Calculated properties

IrRhIn4 [No. 123]
functional: GGA-PBEsol
mean atomic volume: 20.9 Å³/atom

AlBN2 [P-6m2]
functional: DFT-LDA
computed smallest direct gap: 1.699 eV

Ca2Zn2GeSn [No. 187]
functional: PET-OMat-S (machine-learned potential)
heat of formation: -0.49 eV/atom

WSSe [P3m1], P3m1 order with 33% unlike pairs
functional: DD-RSH-CAM
computed VBM–CBM gap: 1.32 eV
experiment: WSSe (R3m): optical gap = 1.84 eV (film, 1 layer, photoluminescence band centre)